DFT results

When Ta2Co13Ni8B6 (Fm-3m) is calculated with r²SCAN, the magnetic moment is 0.6 μB per atom.
When LuPd2Au2 (Cmmm) (spin-orbit: if heavy) is calculated with Ziman's formula (on r2SCAN's electron-phonon coupling, with PBEsol's spin-orbit correction), the rise of the phonon-limited resistivity with temperature at 300 K in r2SCAN, with any correction for spin-orbit coupling is 0.345 % per K.
We ran HSE on PoO2 (Pa-3) and found that its calculated least direct gap is 2.83 eV.
When V3BN (Cmcm) is calculated with PBEsol with the coupling to phonons, the Sommerfeld coefficient γ is 9.05 mJ/(mol K²).
When Pt2Si (111) (Fm-3m) is calculated with r²SCAN, the surface energy is 1.3 J/m².
When Be2SiC2 (Ibca) is calculated with r2SCAN+rVV10, the formation energy is -0.1 eV per atom.
When Hf3SnN (Cmcm) is calculated with r²SCAN, the density is 12.63 g/cm³, the energy above competing phases is 15 meV/atom, the cohesive energy is 6.44 eV/atom and the states at Fermi level is 0.47 per eV per atom.
When Cu5Si (P-62m) is calculated with r²SCAN, the magnetic moment is 0.0 μB per atom.
We ran r2SCAN+U on Na2MgMnF6 (Pna21) and found that its shear modulus is 36 GPa and its Young's modulus is 93 GPa.
We ran r2SCAN+rVV10 on LiMg6ScO8 (Fm-3m) and found that its formation energy is -3.1 eV per atom.
We ran HSEsol on Ga2GeO5 (C2/m) and found that its volume is 11 Å³ per atom.
We ran r2SCANh on GaTh3N5 (P4/ncc) and found that its static dielectric constant is 53.
We ran r2SCAN+rVV10 on Zr3Al3C5 (P63/mmc) and found that its width of the clear window above the lowest plasmon is 0.13 eV, its width of the hyperbolic range of photon energy is 0.73 eV, its chroma C* is 9, its lightness L* is 59, its redness a* is 6 and its yellowness b* is -7.
We ran r²SCAN on Sc14TiS18 (C2/m) and found that its bulk modulus is 86 GPa.
We ran anisotropic Eliashberg theory in r2SCAN on ZrAs (Fm-3m) (spin-orbit: if heavy) and found that its superconducting temperature by anisotropic Eliashberg theory in r2SCAN, with any correction for spin-orbit coupling is 7.9 K.
We ran HSE on MgHf2N2S2 (R-3m) and found that its highest vibration at Γ, without the longitudinal shift, in HSE06 is 614 cm⁻¹, its strength of the strongest infrared line in HSE06 is 4050 km/mol per formula unit, its strength per volume of all the infrared lines in HSE06 is 72.82 km/mol per Å³, its share of the strongest infrared line in the strength of all, in HSE06 is 53 % and its frequency of the strongest infrared line in HSE06 is 525 cm⁻¹.
We ran HSE on ordered NaTa0.5Nb0.5O2 (P-3m1) and found that its calculated band gap is 2.1 eV.
When Y3Ga2Al3O12 (Ia-3d) (temperature: 300, mass of: Ga, mass: 50.9) is calculated with Boltzmann equation in PET-MAD, on a structure that the potential relaxed and DFT didn't, with Ga's mass set to 50.9, the mean lattice thermal conductivity at 300 K by the Boltzmann equation in a learned potential, with one element's mass changed is 8.74 W/(m K), the lattice thermal conductivity in its best direction at 300 K by the Boltzmann equation in a learned potential, with one element's mass changed is 8.74 W/(m K), the lattice thermal conductivity in its worst direction at 300 K by the Boltzmann equation in a learned potential, with one element's mass changed is 8.74 W/(m K), the ratio of the best direction's lattice thermal conductivity to the worst's at 300 K by the Boltzmann equation in a learned potential, with one element's mass changed is 1.00, the mean lattice thermal conductivity with one isotope of each element at 300 K by the Boltzmann equation in a learned potential, with one element's mass changed is 8.75 W/(m K) and the mean width of the phonons, as a share of their frequency, at 300 K by the Boltzmann equation in a learned potential, with one element's mass changed is 1.47 %.
We ran r²SCAN on MgZr3N (Pm-3m) and found that its resistivity at 300 K of a square wire 8 nm wide in r2SCAN, with any correction for spin-orbit coupling is 55.8 μΩ cm, its Drude lifetime of the electrons at 300 K in r2SCAN, with any correction for spin-orbit coupling is 10.7 fs, its phonon-limited resistivity at 77 K by Ziman's formula in r2SCAN, with any correction for spin-orbit coupling is 4.90 μΩ cm, its plasma energy in r2SCAN is 3.72 eV, its rise of the phonon-limited resistivity with temperature at 300 K in r2SCAN, with any correction for spin-orbit coupling is 0.377 % per K and its ratio of the highest to the lowest resistivity by direction in r2SCAN, with any correction for spin-orbit coupling is 1.00.
We ran r²SCAN on BaSeO3 (Cc) (remark: without LO-TO splitting) and found that its highest zone-center phonon is 787 cm⁻¹.
When the (100) surface of CoNi2Si6 (C2/c) (no spin) is calculated with GGA-PBEsol, the work function is 4.9 eV.
We ran r²SCAN on HfSiTe (P4/nmm) and found that its shear modulus is 33 GPa and its Young's modulus is 79 GPa.
We ran r²SCAN on Fe4RuSi5 (112) (P4/mmm) (spin polarisation off) and found that its work function is 4.8 eV.
We ran r2SCAN+rVV10 on Mn2ZnAl6Sb6Te3 (P31m) and found that its volume is 29 Å³ per atom.
We ran r²SCAN on Ba2ScIrO6 (Fm-3m) and found that its magnetic moment is 0.2 μB per atom.
When MgZnO2 (Pmc21) is calculated with r2SCAN, for one domain at 0 K, the size of the longitudinal piezoelectric coefficient d along c is 15.5 pC/N.
When Ni5PdS4 (22-1) (C2) (spin polarisation off) is calculated with r²SCAN, the surface energy is 0.9 J/m².
When GaAsO4 (P3121) is measured, the volume is 13.63 Å³/atom (293 K, diffraction). We ran r²SCAN on GaAsO4 (P21/c) and found that its volume is 9 Å³ per atom.
We ran HSE on TlPbZrTaO6 (Aem2) and found that its energy above competing phases is 45 meV/atom.
When CuBe4O5 (C2) is calculated with r2SCAN+U, the density is 3.90 g/cm³ and the energy above competing phases is 130 meV/atom.
We ran r²SCAN on CrNiSb2 (P-3m1) and found that its formation energy is -0.2 eV per atom.
We ran HSE on CuAlAs4 (Pc) and found that its formation energy is -0.2 eV per atom.